Computed values

formula; space group; case; functional; remark; result; lab value
Ca2MnO3; Immm; -; r2SCAN; -; θD from elastic constants 600.1 K; -
ordered AlP0.5As0.5; C2; neutral As on the Al site (next to 1 As and 3 P), 36-atom cell, from the pure elements; LDA; doubtful: it includes the strain energy of another functional's geometry; energy of formation 2.50 eV; -
YCo9Si2; I41/amd; -; r2SCAN; -; "unit-cell edge length a 9.534 Å; unit-cell edge length c 6.445 Å"; -
Al4InAs4Sb; R3m; (11-20) face, 4.1 Å film; LDA; -; ionization potential (IP) 5.57 eV; -
La3IrAu; Cmcm; neutral H interstitial, 30-atom cell, from the pure elements; HSE06; doubtful: it includes the strain energy of another functional's geometry; energy of formation -0.71 eV; -
Cd3HgSe4; Pmc21; (010) surface, 14.9 Å film; Stillinger-Weber (force field); -; surface energy per unit area 0.57 J/m^2; -
H2MnSeO5; C2/c; neutral H-site vacancy, 36-atom cell; DD-RSH-CAM; "not the ground state; doubtful"; calculated width of the largest electronic gap close to EF 3.192 eV; -
Cu2PbSr3O6; C2; -; HSE06; doubtful; largest single-site spin moment (m_max) 0.594 μB; -
NiK2O2; I4/mmm; (110) face, 11.1 Å film; HISS; -; calculated bandgap 4.85 eV; -
BiAg3Au4; Pmma; neutral Ag-site vacancy (site 3 of 3), 32-atom cell; HSE06; doubtful; average DOS within approximately ±0.4 eV of the Fermi level 0.236 states/eV per atom; -
Mg2CdHgSe4; I-4; -; PBEsol; -; atomic volume 27.3 Å3/atom; -
YRuPdSi2; I-4m2; neutral Y-on-Ru antisite, 25-atom cell; PBEsol; -; average DOS within approximately ±0.4 eV of the Fermi level 0.374 states/eV per atom; -
Ti5V7; P-3m1; (10-10) surface, 8.6 Å film; r2SCAN; -; surface energy per unit area 2.00 J/m^2; -
Zn3Mo; Pm-3m; (111) face, 6.6 Å film; rev-vdW-DF2; doubtful: it includes the strain energy of another functional's geometry; surface energy per unit area 2.01 J/m^2; -
Cu9ScMg2; C2/m; neutral Cu on the Mg site, 36-atom cell, from the pure elements; HSE06; doubtful: it includes the strain energy of another functional's geometry; energy of formation 0.56 eV; -
Ba2CuSn3; Fmmm; neutral Ba vacancy (next to 4 Cu and 8 Sn), 24-atom cell, from the pure elements; PET-OMat-S (machine-learned potential); -; energy of formation 2.66 eV; -
Ga2AlP2As; Pmm2; neutral Ga vacancy (site 4 of 4), 24-atom cell, from the pure elements; rMS-RPBEl; doubtful: it includes the strain energy of another functional's geometry; energy of formation 4.49 eV; -
MgCaO2; -; film, in (010) orientation,, about 9 Å thick, with Zn for the outermost Mg; PBEsol; -; ionization potential (IP) 4.26 eV; -
Pb3SeTe2; Pmmn; (100) surface, 6.7 Å film; HSE06; doubtful: the gap is so narrow that the bands may be crossed or inverted; calculated bandgap 0.13 eV; -
Mg2ZnCdS3Se; P4/mmm; -; HSE06; -; formation energy per atom -1.01 eV atom⁻¹; -
Cu12Ca; C2/m; neutral Cu-site vacancy (site 3 of 3), 26-atom cell, Ca-rich; PET-MAD-S 1.6 (machine-learned potential); -; energy of formation 1.01 eV; -
rocksalt NpS; -; -; PBEsol; -; "average DOS within approximately ±0.4 eV of the Fermi level 2.814 states/eV per atom; electron spin polarization in an energy window around EF 78.96 %; Hill-averaged shear modulus GH 54.98 GPa; E_VRH 140.8 GPa; elastic stiffness c11 308.0 GPa; elastic stiffness c12 6.40 GPa"; -
LaLuSc2O6; Imm2; Mg substituting for Sc, 1 in 6; r2SCAN; -; "unit-cell edge length a 5.641 Å; b 8.080 Å; unit-cell edge length c 5.566 Å; ⟨d⟩ from the doped site to its 6 NNs 2.091 Å; volumetric strain based on volume per atom -0.716 %"; -
Sb2SeTe2; P-1; -; r2SCAN+D3(BJ); -; "calculated width of the largest electronic gap close to EF 0.265 eV; calculated energy gap between occupied and unoccupied states 0.265 eV"; Sb2SeTe2 (alloy, R-3m): band gap = 0.38 eV (4.2 K, infrared transmission)